Formula  Space group  Case  Functional  Calculated bandgap of the PV cell absorber [eV]  lab value
BiAsTeSe₂  R3m  -  HSE06, with r²SCAN's spin-orbit correction  0.29  -
ordered GaAs₀.₆P₀.₄  C2  -  HSE06, with r²SCAN's spin-orbit correction  1.77  GaAs0.6P0.4 (alloy, F-43m): band gap = 1.91 eV (300 K)
CuZnGaSe2S  C222  light: 638, lifetime: 1, gap: HSE06, bands: semilocal  HSE06, with r²SCAN's spin-orbit correction  1.64  -
AgZn₂InSe₄  I-42m  light: sun, lifetime: 1, gap: HSE06, bands: hse06  HSE06, with r²SCAN's spin-orbit correction  1.44  -